DFT results

When Al4NPAs2 (R3m) is calculated with PET-OMAD-S (machine-learned potential), the bulk modulus K is 86 GPa.
We ran r2SCAN+D3(BJ) on VOCl3 (P4_2/mnm) (P = 1.5 GPa) and found that its unit-cell parameter a is 10.33 Å, its c-axis lattice parameter is 3.546 Å, its density ρ is 3.040 g cm⁻³, its average distance from each atom to its closest neighbor is 2.062 Å and its mean distance d_avg of the 2 nearest atoms from the V site is 1.779 Å.
We ran GGA-PBEsol on Ga2InAs2Sb (P3m1) (uniaxial strain ε = -1.2% along [1-100]) and found that its cell volume per atom is 26.4 Å³ per atom.
Experiment gives unstrained FeB (Pnma) a volume of 8.23 Å³/atom (300 K, diffraction). We ran MACE-MPA-0 (machine-learned potential) on FeB (Pnma) (ε_biax = -0.5% in the (001) plane) and found that its cell volume per atom is 7.8 Å³ per atom.
We ran SevenNet-l3i5 (machine-learned potential) on Al6NiCoRu (P3m1) and found that its C44 is 18.54 GPa.
We ran PBE+D3(BJ) on VInTe2Se2 (P-6m2) and found that its magnetic moment is 0.20 Bohr magnetons per atom.
Experimentally, AlB2 (P6/mmm) has a highest zone-centre phonon of 980 cm⁻¹ (hexagonal AlB2-type, Raman scattering). When AlB2 (P6/mmm) is calculated with PET-OMat-S (machine-learned potential) (remark: without LO-TO splitting), the highest optical phonon frequency at Γ is 961 cm⁻¹.
When BiTaTe4 (P-6m2) is calculated with PBE+D3(BJ), the cell volume per atom is 28.4 Å³ per atom.
When MoSb (P-6m2) is calculated with DFT-LDA, the cell volume per atom is 19.1 Å³ per atom.
When hexagonal MnNiGe (P63/mmc) is calculated with GGA-PBEsol, the magnetic moment is 0.97 Bohr magnetons per atom.
When MoVTe4 (P2/m) is calculated with vdW-DF-cx (remark: doubtful), the calculated energy band gap is 0.00 eV.
In experiments on CsH (Fm-3m), the band gap is 4.4 eV (at zero pressure). We ran DFT-LDA on NaCl-type CsH and found that its calculated energy band gap is 1.72 eV.